Compound & Space group & Case & Functional & Remark & Formation energy from the elements [eV atom⁻¹] & measured \\
\hline
Hg7SeSTe5 & Cm & - & MACE-MPA-0+D3(BJ) (machine-learned potential) & - & -0.1 & - \\
Mo2WO9 & P-3m1 & - & DFT-PBEsol & - & -2.0 & - \\
YLuTa2O8 & P2 & - & DFT-PBE & - & -3.2 & - \\
ordered GaP0.25Sb0.75 & Cm & - & MACE-MPA-0 (machine-learned potential) & - & -0.2 & - \\
1T-Se2Ta & - & - & optB88-vdW & - & -0.8 & - \\
Mg2SnS3 & P-3m1 & - & r2SCAN+D3(BJ) & - & -1.3 & - \\
ordered Sn0.25Ge0.25Si0.5O2 & P-1 & - & MACE-MPA-0 (machine-learned potential) & - & -2.2 & - \\
CGeSi2 & Cm & - & DFT (LDA) & doubtful: it includes the strain energy of another functional's geometry & 0.2 & - \\
ordered Sc3Mg0.5Cd0.5C & Fm-3m & - & vdW-DF-cx & - & -0.5 & - \\
Al2CdO3S & R-3m & - & DFT-PBEsol & - & -2.0 & - \\
S8SnTiW2 & C2/m & - & DFT-r2SCAN & - & -0.8 & - \\
NaLiSc2F8 & P2/m & - & DFT-PBEsol & doubtful: it includes the strain energy of another functional's geometry & -3.6 & - \\
alpha-CsI3Pb & - & - & DFT-PBE & - & -1.1 & CsI3Pb (Pnma): formation enthalpy = -1.117 eV/atom (solution calorimetry in DMSO) \\
Mo2S3Se & Pm & - & DFT (LDA) & doubtful: it includes the strain energy of another functional's geometry & -1.0 & - \\
HfMo2Si6 & C222 & - & PET-OMAD-S (machine-learned potential) & - & -0.5 & - \\
vacancy-ordered double perovskite Br6K2Pt & - & - & DFT-PBE & - & -1.1 & formation enthalpy = -1040 kJ/mol (single crystal, 298 K) \\
Br2PtSb2Zr & Pm & 2D sheet, 1L & r2SCAN+rVV10 & doubtful: it includes the strain energy of another functional's geometry & -0.7 & - \\
CuAgAl2S2Se2 & P1 & - & DFT-PBE & - & -0.7 & - \\
spinel Ga2MgO4 & Fd-3m & - & PBE+D3 & doubtful: it includes the strain energy of another functional's geometry & -2.2 & - \\
CoRuTa2 & P4/mmm & - & PBE+rVV10L & not the ground state; doubtful: it includes the strain energy of another functional's geometry & -0.2 & - \\
LaIr3 & R-3m & - & DFT-r2SCAN & - & -0.6 & - \\
MoS6TiW & Cm & 2D sheet, 1L & PBE+D3(BJ) & - & -0.9 & - \\
ordered Sn0.5Ge0.5S & Cm & - & PET-OMAD-S (machine-learned potential) & - & -0.4 & - \\
rock-salt InN & - & - & DFT-PBE & doubtful: it includes the strain energy of another functional's geometry & 0.3 & InN (wurtzite, P63mc): formation enthalpy = -17.6 kJ/mol (298 K) \\
YSc2Al2N5 & Immm & - & DFT-PBEsol & - & -1.5 & - \\
CaClPSr & P4/mmm & - & revPBE+D3(BJ) & doubtful: it includes the strain energy of another functional's geometry & -1.7 & - \\
Mn2RuGe & Ama2 & - & DFT-PBEsol & doubtful & -0.1 & - \\
AlGa3P2As2 & Fmm2 & - & r2SCAN+D3(BJ) & doubtful: it includes the strain energy of another functional's geometry & -0.5 & - \\
ordered Hf0.5Ti0.5ZrNbN3 & Amm2 & - & revPBE & - & -1.5 & - \\
Si4TaTi3 & Pmmm & - & DFT-PBEsol & - & -0.5 & - \\
Ge3PdPt3Si & I4mm & - & DFT (LDA) & doubtful: it includes the strain energy of another functional's geometry & -0.5 & - \\
ordered Sc0.125Ga0.125Al0.75N & P1 & - & PW91 & doubtful: it includes the strain energy of another functional's geometry & -1.3 & - \\